First-principles data

According to LDA, CsRb2ReO4 (I-42m) (remark: doubtful) has a hole eff. mass (directional harmonic avg.) of 2.913 m0. At the HSE06 level, ZrNbSe3Te (Pm) (-1.5% biaxial strain in the (001) plane) shows a density of states within about 0.4 eV of the Fermi energy of 0.390 states/eV per atom. At the PBEsol level, Al4Se4TeS (Pmm2) (-3% biaxial strain in the (100) plane) shows an electron effective mass of 0.30 m0. According to MS1, fluorite TiO2 (Fm-3m) has an atomic volume of 9.3 Å3/atom. In the lab, TiO2 (P42/mnm) shows a volume of 10.41 Å³/atom (diffraction). According to PBEsol, Cs5AuO2S (P4/mmm) has a bulk modulus of 23 GPa. According to WC, K2PdF3Br (Amm2) has an atomic volume of 20.2 Å3/atom. At the PBEsol level, Cd5S2Te3 (R-3m) shows an atomic volume of 24.0 Å3/atom. At the OFR2 level, Ni2Cu7Sn3 (P3m1) shows a computed VBM–CBM gap of 0.00 eV. At the DD-PBE0 level, PbSnO3 (lead metastannate) (I4/mcm) shows a computed VBM–CBM gap of 2.96 eV. In experiments on PbSnO3 (Fd-3m), the band gap is 2.8 eV (powder, UV-vis diffuse reflectance). According to HSE06+BSE, Ba3SrNb2O9 (P-3m1) (+6.75% shear strain between [0001] and [11-20]) has an E_b (lowest direct exciton) of 0.648 eV, an excitation energy of the lowest-lying bright excitonic state of 3.857 eV and a n(589 nm) with excitonic effects of 2.202. According to HSEsol, B4NP2As (Pmm2) (at 1 GPa) has a computed VBM–CBM gap of 0.00 eV. According to optB86b-vdW, Ba2OTe (P4/nmm) has an electron effective mass of 0.37 m0. According to HSE06+D3, C9H8ClNO3 (P-1) has a computed VBM–CBM gap of 4.33 eV. At the HSE06 level, Ca2BiNbO6 (C2/m) (-1% uniaxial strain along [010]) shows a computed direct band gap of 3.148 eV, a hole eff. mass (directional harmonic avg.) of 0.519 m0, an energy relative to the unstrained structure of 0.808 meV atom⁻¹ and a σ_uniaxial (tensile > 0) of -1.652 GPa. At the rev-vdW-DF2 level, Sn3O4 (P21/c) (+3% biaxial strain in the (100) plane) shows an energy relative to the unstrained structure of 11.94 meV atom⁻¹ and a mean in-plane normal stress in the tension-positive convention of 3.824 GPa. According to r2SCAN, Pb4SrTe5 (R-3m) (+0.8% biaxial strain in the (0001) plane) has a hole eff. mass (directional harmonic avg.) of 0.200 m0, an energy relative to the unstrained structure of 0.812 meV atom⁻¹ and a mean in-plane normal stress in the tension-positive convention of 0.468 GPa. At the MACE-MPA-0 (machine-learned potential) level, BaSrAl4S4Se4 (C222) shows an E_f of -1.38 eV atom⁻¹. At the TM level, TiCoGe (P63mc) shows an atomic volume of 13.5 Å3/atom. At the non-SCC DFTB+LJ (tight binding) level, monoclinic benzene (C6H6) (at 4 GPa) (remark: doubtful) shows a hole eff. mass (directional harmonic avg.) of 6.055 m0. At the r²SCAN+D3(BJ) level, C10H5ClO3 (P-1) shows a unit-cell edge length a of 3.800 Å, a unit-cell parameter b of 5.876 Å, a lattice constant c of 18.26 Å, a mass density of 1.710 g/cc and an average nearest-neighbor distance of 1.216 Å. According to r2SCAN, Al (aluminum) (Fm-3m) has a density of states within about 0.2 eV of the Fermi energy of 0.357 states/eV per atom and a Fermi velocity averaged over the Fermi surface of 15.24 10⁵ m/s. According to BLYP, Ta5Hf4Ni (P4/mmm) has a density of states within about 0.2 eV of the Fermi energy of 1.222 states/eV per atom. At the r2SCAN level, Cr4Ge2CN (P-3m1) (spins ferromagnetic) shows a unit-cell edge length a of 2.975 Å, a lattice constant c of 12.32 Å, a mass density of 6.668 g/cc and an average nearest-neighbor distance of 2.183 Å. According to mTASK, CdS (R3m) (at 1.5 GPa) has a computed direct band gap of 3.031 eV. Measurements on CdS (P63mc) at ambient pressure find a band gap of 2.42 eV. At the rVV10 level, C7H7FN2S (P-1) (at 2 GPa) shows an atomic volume of 9.2 Å3/atom. At the r2SCAN level, KFeO3 (Pm-3m) (on the lattice of KOsO3) shows a density of states within about 0.2 eV of the Fermi energy of 0.355 states/eV per atom, a spin polarization around the Fermi energy of -53.17 %, an arithmetic mean of the Voigt and Reuss shear moduli of 78.57 GPa, an E_VRH of 183.5 GPa, a C11 of 191.4 GPa and a C44 of 81.43 GPa. According to r²SCAN+D3(BJ), TaW2S4Se2 (P3m1) (+0.75% biaxial strain in the (0001) plane) has an atomic volume of 20.0 Å3/atom. At the PBEsol level, Sr2UMgO6 (Fm-3m) shows a static dielectric constant of 83.5. According to PET-OMat-S (machine-learned potential), Ca2SbPO6 (Cmcm) has an atomic volume of 15.7 Å3/atom. According to MVS, Sr4Ga6O12S (I-43m) has a computed VBM–CBM gap of 3.49 eV. According to r2SCAN, MoPdPt (Cmmm) has a unit-cell edge length a of 3.890 Å, a unit-cell parameter b of 11.93 Å, a lattice constant c of 3.897 Å, a mass density of 14.60 g/cc and an average nearest-neighbor distance of 2.733 Å. According to PBEsol, Pb4Zn3Se7 (R3m) (at 4 GPa) has a unit-cell edge length a of 3.947 Å, a lattice constant c of 69.83 Å, a mass density of 8.341 g/cc, an average nearest-neighbor distance of 2.775 Å, a minimum first-shell distance around Pb of 2.941 Å and a longest Pb bond length in the first coordination shell of 2.979 Å.